First-principles data

formula & symmetry & system & method & remark & result & experimental value \\
\hline
Pd2TiSc & #123 & neutral V_{Sc} defect, 32-atom supercell, referenced to the pure elements & vdW-DF3-opt2 & doubtful: it includes the strain energy of another functional's geometry & ΔE_f 1.80 eV & - \\
MgP4 & P21/c & - & HSE06 & - & lattice constant a 5.168 angstrom; lattice parameter b 5.088 angstrom; c-axis lattice parameter 7.539 angstrom & a = 5.144, b = 5.085, c = 7.526 Å (on the paper's own axes) \\
InAg2Y3 & #123 & (101) surface plane, 13.7 Å thick film & r2SCAN & - & average nearest-neighbour interatomic distance 3.078 angstrom; distance between the top and bottom atomic planes of the slab 12.38 angstrom; shortest interatomic distance d_min 2.982 angstrom & - \\
Al8Ag7Ni & #221 & - & EAM (force field) & doubtful: the cell is unstable against strain in DFT & single-crystal elastic constant C11 65.68 GPa; single-crystal elastic constant C12 82.66 GPa; single-crystal elastic constant C44 37.59 GPa & - \\
ReTa3Se8 & #44 & neutral V_{Se} defect (site 3 of 4), 24-atom supercell, referenced to the pure elements & rVV10 & - & ΔE_f 2.38 eV & - \\
MoW6Ta & #123 & neutral Mo_{W} defect (site 3 of 3), 32-atom supercell, referenced to the pure elements & BEEF-vdW & doubtful: it includes the strain energy of another functional's geometry & ΔE_f -0.04 eV & - \\
double perovskite PtCoLa2O6 & - & (010) surface plane, 5.8 Å thick film & HSE06 & - & max. atomic spin moment m_s 2.910 μB & - \\
Ru4VSi3 & #123 & - & r2SCAN & - & lattice constant a 4.142 angstrom; c-axis lattice parameter 5.875 angstrom & - \\
CuAlF6 & R-3 & (11-20) surface, 4.8 Å film & SOGGA & - & calculated energy band gap 0.65 eV & - \\
RuRb2Cl5Br & #107 & (100) surface plane, 7.0 Å thick film & HSE06 & - & EA 5.30 eV & - \\
Co2CaSiGe & #107 & Sn_{Si} defect, 1/5 substitution & optB86b-vdW & - & D(E) averaged from about 0.4 eV below to about 0.4 eV above E_F 0.567 states/eV per atom & - \\
Al6WTi & #12 & neutral Ti_{Al} defect (next to 8 Al, 1 Ti and 3 W), 24-atom supercell, referenced to the pure elements & PBEsol & - & ΔE_f 0.80 eV & - \\
RhPt5 & P4/mmm & - & SCAN+rVV10 & doubtful: it includes the strain energy of another functional's geometry & enthalpy of formation -0.01 eV atom⁻¹ & - \\
Y8C4Bi & C2/m & neutral C vacancy (site 2 of 2), 26-atom cell & r²SCAN+SOC & - & D(E) averaged from about 0.4 eV below to about 0.4 eV above E_F 0.780 states/eV per atom & - \\
Sn4Cu & #68 & - & MACE-MPA-0 (machine-learned potential) & - & Debye temperature from elastic wave velocities 132.5 K & - \\
LuFrSe2 & #166 & (11-20) surface plane, 4.1 Å thick film & r2SCAN & - & specific surface energy 0.30 J/m² & - \\